First-principles data

MACE-MPA-0 (machine-learned potential) predicts that LaNiRuSn2 (I-4m2) (remark: without LO-TO splitting) has a highest-frequency Γ mode without LO–TO splitting of 226 cm⁻¹.

r²SCAN gives Li3VTe4 (P-43m) (remark: without LO-TO splitting) a highest-frequency Γ mode without LO–TO splitting of 372 cm⁻¹.

GGA-PBEsol gives Fr2CaTe2 (Ibam) (remark: without LO-TO splitting) a highest-frequency Γ mode without LO–TO splitting of 236 cm⁻¹.

HISS predicts that FeOsRhGe (F-43m) (remark: without LO-TO splitting) has a highest-frequency Γ mode without LO–TO splitting of 251 cm⁻¹.

GGA-PBEsol gives NiPtBaAs2 (I-4m2, no. 119) (remark: without LO-TO splitting) a highest-frequency Γ mode without LO–TO splitting of 228 cm⁻¹.

DFT-LDA gives GaIn3As3Sb (Pmm2, no. 25) (remark: without LO-TO splitting) a highest-frequency Γ mode without LO–TO splitting of 246 cm⁻¹.

r²SCAN gives strontium orthogermanate (Sr2GeO4) (Ama2, no. 40) (-3% biaxial strain in the (010) plane, other dimensions held) (remark: without LO-TO splitting) a highest-frequency Γ mode without LO–TO splitting of 780 cm⁻¹.

When unstrained SiC (3-layer polytype, F-43m) is measured, the highest zone-centre phonon is 795 cm⁻¹ (Raman). non-SCC DFTB (tight binding) gives 27R-carborundum (+3% uniaxial strain along [1-100], other dimensions held) (remark: without LO-TO splitting) a highest-frequency Γ mode without LO–TO splitting of 780 cm⁻¹.

GGA-PBEsol predicts that InGeTe2 (R-3m) (-1% uniaxial strain along [1-100]) (remark: without LO-TO splitting) has a highest-frequency Γ mode without LO–TO splitting of 148 cm⁻¹.

Experiment gives unstrained GaS (β, P63/mmc) a highest zone-centre phonon of 360.7 cm⁻¹ (298 K, A1g mode, Raman). r²SCAN predicts that gallium monosulfide (GaS) (Pnnm, no. 58) (+1% uniaxial strain along [100]) (remark: without LO-TO splitting) has a highest-frequency Γ mode without LO–TO splitting of 399 cm⁻¹.

r²SCAN gives Al2Ru2Ge (P-3m1, no. 164) (on the lattice of Co2Al2Ge) (remark: without LO-TO splitting) a highest-frequency Γ mode without LO–TO splitting of 466 cm⁻¹.

EAM (force field) gives Cu2Pt3 (R-3m, no. 166) (at 8 GPa) (remark: without LO-TO splitting) a highest-frequency Γ mode without LO–TO splitting of 254 cm⁻¹.

optB88-vdW gives YLu3O (Pm-3m, no. 221) (at 0.5 GPa) (remark: without LO-TO splitting) a highest-frequency Γ mode without LO–TO splitting of 238 cm⁻¹.

PET-OMat-S (machine-learned potential) predicts that Sc2InAl3As6 (Pm) (remark: without LO-TO splitting) has a highest-frequency Γ mode without LO–TO splitting of 261 cm⁻¹.

GGA-PBEsol predicts that CdCsAs (C2/m, no. 12) (remark: without LO-TO splitting) has a highest-frequency Γ mode without LO–TO splitting of 208 cm⁻¹.

r²SCAN predicts that Al2Te3 (I41md) (remark: without LO-TO splitting) has a highest-frequency Γ mode without LO–TO splitting of 393 cm⁻¹.

GGA-PBEsol gives PdNi2AgSn2 (Cmmm) (remark: without LO-TO splitting) a highest-frequency Γ mode without LO–TO splitting of 249 cm⁻¹.

r²SCAN predicts that NiCuMoTi3 (I4/mmm, no. 139) (+2% biaxial strain in the (110) plane) (remark: without LO-TO splitting) has a highest-frequency Γ mode without LO–TO splitting of 275 cm⁻¹.

GGA-PBEsol predicts that RhAgKRbH6 (P3m1, no. 156) (remark: without LO-TO splitting) has a highest-frequency Γ mode without LO–TO splitting of 1828 cm⁻¹.

GFN1-xTB (tight binding) predicts that AgPt8 (I4/mmm, no. 139) (remark: without LO-TO splitting) has a highest-frequency Γ mode without LO–TO splitting of 158 cm⁻¹.

When BeTe (F-43m) is measured, the highest zone-centre phonon is 461 cm⁻¹ (film, Raman scattering). HSE gives wurtzite beryllium telluride (at 2 GPa) (remark: without LO-TO splitting) a highest-frequency Γ mode without LO–TO splitting of 533 cm⁻¹.

rVV10 predicts that WTaS2Se2 (P-6m2) (remark: without LO-TO splitting) has a highest-frequency Γ mode without LO–TO splitting of 391 cm⁻¹.

r²SCAN predicts that ilmenite zinc tin trioxide (remark: without LO-TO splitting) has a highest-frequency Γ mode without LO–TO splitting of 633 cm⁻¹.

HSE06+D3 predicts that AsSeCl (P3m1) (at 2 GPa) (remark: without LO-TO splitting) has a highest-frequency Γ mode without LO–TO splitting of 297 cm⁻¹.

GGA-PBEsol predicts that perovskite RuYO3 (+2.4% biaxial strain in the (010) plane, other dimensions held) (remark: without LO-TO splitting) has a highest-frequency Γ mode without LO–TO splitting of 562 cm⁻¹.

GGA-PBEsol predicts that GaCoRe2 (F-43m, no. 216) (remark: without LO-TO splitting) has a highest-frequency Γ mode without LO–TO splitting of 210 cm⁻¹.

r²SCAN gives BeCu2PbTe4 (I-4) (remark: without LO-TO splitting) a highest-frequency Γ mode without LO–TO splitting of 408 cm⁻¹.

SG4 predicts that RhLiF4 (Cmmm, no. 65) (remark: without LO-TO splitting) has a highest-frequency Γ mode without LO–TO splitting of 556 cm⁻¹.

HSE gives TiSiC2 (R3m, no. 160) (remark: without LO-TO splitting) a highest-frequency Γ mode without LO–TO splitting of 844 cm⁻¹.

PET-OMat-S (machine-learned potential) predicts that In6GaN2As5 (R3m, no. 160) (remark: without LO-TO splitting) has a highest-frequency Γ mode without LO–TO splitting of 536 cm⁻¹.

Experimentally, BaO (Fm-3m) has a highest zone-centre phonon of 146 cm⁻¹ (infrared TO mode). r²SCAN gives BaO (P63/mmc) (remark: without LO-TO splitting) a highest-frequency Γ mode without LO–TO splitting of 253 cm⁻¹.

r²SCAN gives PtGe2 (Pnnm) (+1.2% uniaxial strain along [001]) (remark: without LO-TO splitting) a highest-frequency Γ mode without LO–TO splitting of 250 cm⁻¹.